First-principles data

KAuH$_2$ [Immm, no. 71]; hybrid DFT (HSE06); computed lowest direct band-gap energy E$_{dir}$ 1.968 eV; harmonic average of the effective mass of holes over crystal directions 0.516 m₀
MgAgSb [P6$_3$mc, no. 186]; DFT-PBEsol; lowest zone-centre optic mode frequency (negative when imaginary) 48.02 cm^-1
ordered Mg$_{0.2}$Cd$_{0.8}$Se$_{0.6}$S$_{0.4}$ [C2, no. 5]; DFT-PBEsol (remark: doubtful); one-third of the trace of the high-frequency dielectric tensor 6.497; polarization-averaged long-wavelength refractive index 2.549
CaS2 [Immm], on the lattice of BaS2; hybrid DFT (HSE06); computed lowest direct band-gap energy E$_{dir}$ 3.021 eV
Cu [Fm-3m], -1% uniaxial strain along [110]; GFN1-xTB (tight binding); strain energy E$_s$ 0.302 meV per atom; stress along the uniaxial loading direction (positive for tension) -0.714 GPa
Co$_2$Ni$_3$Ru$_3$ [Immm, no. 71]; DFT-PBEsol (remark: doubtful: two programs disagree under PBEsol); mixing energy relative to CoNi$_3$ and CoRu$_3$ in the P4/mmm structure 61.10 meV per atom
YBO$_2$Se [Cmc2$_1$, no. 36]; DFT (LDA) (remark: doubtful); harmonic average of the effective mass of holes over crystal directions 0.665 m₀
SrMgTiPt$_2$ [I$\bar{4}$m2, no. 119]; MACE-MPA-0 (machine-learned potential); volume 22 Å3/atom
FrScO$_2$ [P6$_3$/mmc, no. 194]; DFT (r2SCAN); harmonic average of the effective mass of holes over crystal directions 0.894 m₀
V$_2$Cr$_3$ [I4/mmm, no. 139], +1% biaxial strain in the (110) plane; DFT-PBEsol; lowest zone-centre optic mode frequency (negative when imaginary) 131.7 cm^-1
Bi$_2$WO$_6$ [Aea2, no. 41], at 6 GPa; DFT (r2SCAN) (remark: without LO-TO splitting); highest Γ-point phonon frequency 1033 cm^-1; vs experiment: Bi2WO6 (orthorhombic Aurivillius, Pca21) at ambient pressure: highest zone-centre phonon = 816 cm⁻¹ (powder, 300 K, Raman)
MnCo$_3$ [Pm$\bar{3}$m, no. 221]; OFR2 (remark: doubtful); formation energy from the elements 0.1 eV/atom
Y$_2$Ag$_2$Ga [Cmmm, no. 65]; DFT (LDA) (remark: doubtful: it includes the strain energy of another functional's geometry); formation energy from the elements -0.4 eV/atom
Zn$_3$MoO$_6$ [R3, no. 146]; DFT-PBEsol; volume 11 Å3/atom
CuGa$_3$P$_2$Se$_2$ [P$\bar{4}$m2, no. 115]; r2SCAN+rVV10; computed band gap E$_g$ 0.9 eV
MnCo$_2$Sn$_3$ [Cmmm, no. 65], -1% biaxial strain in the (100) plane; PET-OMat-S (machine-learned potential); lowest zone-centre optic mode frequency (negative when imaginary) 73.39 cm^-1